Simulation summary

compound, space group, case, functional, remark, result, measured
AlB2-type ZrB2, P6/mmm, interstitial Ni, r²SCAN, with the framework broken, Ni binding energy (one added atom) -6.71 eV, -
Mg2ZnP2, P3m1, (11-20)-oriented surface, the study of adsorption in HSE06 (starting from r²SCAN+rVV10's structures), -, CO adsorption energy (HSE06) -0.25 eV, -
SnGe2O6, C2/c, (310)-oriented surface, r²SCAN, perhaps lowered by a distortion, γ_surf 0.99 J/m^2, -
Hf6CoBi2, P-62m, -, r²SCAN, -, bulk modulus B 122 GPa, -
CaBi2O4, C2/m, -, r²SCAN+rVV10, -, ΔH_f -1.90 eV per atom, -
α-TeO2, P41212, no spin, HSE, -, cell volume per atom 15.4 Å^3/atom, TeO2 (P41212): volume 14.66 Å³/atom (diffraction)
high-temperature Ba3Y(BO3)3, -, -, r²SCAN, -, magnetic moment per atom 0.00 μ_B/atom, -
face-centered cubic Pb, -, -, r²SCAN, -, average formation energy E_f for a vacancy set 0.42 eV, -